compound; space group; case; expt.; functional; remark; result
HfTi2CN2; P-3m1; neutral Hf monovacancy, 24 atoms per supercell, pure elements as reference; -; DFT (PBEsol); -; E_f 3.82 eV
Rh3Se8; R-3; -; -; PET-OMAD-S (machine-learned potential); -; ΔE_f -0.44 eV/atom
Al3PAs2; P3m1; (11-20) surface, 5.9 Å film; -; DFT (PBE); -; CBM depth below vacuum 5.22 eV
In3ScO6; Pc; -; -; SCAN; -; E_mix (ref. In2O3 and Sc2O3, both Pbcn) 11.01 meV atom⁻¹
AlIn2P3; P-3m1; -; -; vdW-DF-cx; -; density of states within about 0.4 eV of the Fermi energy 0.409 states/eV per atom
cubic CdSe(110) surface; F-43m; 11.0 Å thick; CdSe (phase not stated): ionisation energy = 6.62 eV (single crystal, (110) face, 1x1 surface); r2SCAN+D4; -; ionization potential 5.98 eV
ordered Hf0.5Ti0.5N; P-6m2; W substituting for Ti, 1-in-9 replacement; -; r2SCAN meta-GGA; -; density of states within about 0.4 eV of the Fermi energy 0.299 states/eV per atom
Mo4SSeTe6; -; neutral Te-on-Mo antisite (next to 2 Mo, 1 Se and 5 Te) in a sheet, 24-atom simulation cell; -; DFT (PBEsol); -; "thickness between the outermost atoms 10.96 Å; average outward relaxation of the first-neighbor shell around the defect 0.226 Å; largest displacement of a host atom 0.749 Å"
InP; -; (110) film, about 12 Å thick, with Sb for the outermost P; -; DFT-LDA; -; "nearest-neighbor distance averaged over all atoms 2.540 Å; thickness between the outermost atoms 11.56 Å; substituent–host nearest-neighbor distance in the film 2.715 Å"
Sn2TiS6; -; Sb substituting for Sn in a sheet, 1-in-6 replacement; -; HSE06 hybrid DFT; -; ionization potential 6.05 eV
BiSbS3; C2/m; sheet, 1 layer thick; -; PBE+D3(BJ); -; "nearest-neighbor distance averaged over all atoms 2.561 Å; thickness between the outermost atoms 6.739 Å; lattice parameter along the a axis 3.836 Å; cell length b 14.14 Å"
BaNaP; P-62m; -; -; DFT (PBE); doubtful: it includes the strain energy of another functional's geometry; ΔE_f -0.79 eV/atom
Ti2MnCdO6; Pc; neutral Ti-on-Cd antisite, 40 atoms per supercell, pure elements as reference; -; r2SCAN meta-GGA; "not the ground state; doubtful: it includes the strain energy of another functional's geometry"; E_f -2.80 eV
Hf8S11ClSe4; P3m1; -; -; PBE+D3(BJ); doubtful; maximum local spin moment 0.029 μ_B
SrGaGeH; P3m1; La substituting for Sr, 1 in 9; -; PBEsol+D3; doubtful: it includes the strain energy of another functional's geometry; substitutional energy 0.16 eV
NiAl2; P21/m; -; -; optB88-vdW; -; density of states within about 0.2 eV of the Fermi energy 0.457 states/eV per atom
ScInCu2O4(11-20) surface; P-3m1; 8.1 Å thick; -; DFT (PBEsol); -; surface energy 1.02 J/m^2
CrNa2O4; Cmcm; Ca substituting for Na (4-fold site), 1-in-12 replacement; -; r2SCAN meta-GGA; -; "lattice parameter along the a axis 5.850 Å; cell length b 9.148 Å; unit cell dimension c 7.083 Å; average nearest-neighbor distance at the 4-coordinate dopant site 2.332 Å"
Ta2ZrC3; Immm; neutral Zr monovacancy, 30 atoms per supercell, pure elements as reference; -; PET-OMAD-S (machine-learned potential); -; E_f 5.89 eV
wurtzite CdS(11-20) surface; P63mc; 4.1 Å thick; -; PET-OMAD-S (machine-learned potential); -; surface energy 0.35 J/m^2
rutile GeO2; -; In substituting for Ge, x_In = 25%; -; DFT (PBEsol); -; "lattice parameter along the a axis 4.557 Å; unit cell dimension c 2.998 Å; average nearest-neighbor distance at the 6-coordinate dopant site 2.082 Å; ΔV_atom/V_atom 10.06 %"
monoclinic InGaO3; C2/m; -; -; DFT (PBEsol); -; "lattice parameter along the a axis 12.98 Å; cell length b 3.227 Å; unit cell dimension c 6.007 Å; crystal density 6.273 g/cm³; nearest-neighbor distance averaged over all atoms 1.903 Å; lattice angle β of the conventional cell 101.8 degrees"
Sc2GaInO6; Cm; -; -; DFT (PBE); -; ΔE_f -2.52 eV/atom
rock-salt NaCl; Fm-3m; -; band gap = 8.75 eV (at an uncertain temperature); vdW-DF-cx; -; calculated band gap 5.21 eV
PdPtFe2(110) surface; P4/mmm; 3.8 Å thick; -; DFT (PBE); -; work function Φ 4.81 eV
TaTiCN; R3m; -; -; DFT (PBE); -; "density of states within about 0.2 eV of the Fermi energy 0.326 states/eV per atom; mean Fermi speed 6.864 10⁵ m/s"
ZrHfS2O2; Cmmm; -; -; SevenNet-0 (machine-learned potential); doubtful: the cell and its end members may not have kept one structure; E_mix (ref. HfZrO4 and HfZrS4, both Cmmm) 73.70 meV atom⁻¹
GeSc2TiO6; R3; -; -; DFT-LDA; -; average high-frequency dielectric constant 7.149
ordered GaSb0.25As0.75; P-43m; -; -; r2SCAN meta-GGA; doubtful: it includes the strain energy of another functional's geometry; E_mix (ref. GaAs and GaSb, both F-43m) 27.12 meV atom⁻¹
α-Ge3N4; -; neutral N self-interstitial, N-rich case, periodic cell with 28 atoms; -; DFT (PBEsol); -; E_f 3.93 eV
Cu3Al; P21/m; (010) surface, 4.0 Å film; -; r2SCAN meta-GGA; doubtful: it includes the strain energy of another functional's geometry; surface energy 1.72 J/m^2
VNbTa2O10; Pm; -; -; r2SCAN meta-GGA; -; orientationally averaged effective hole mass (harmonic average) 1.815 mₑ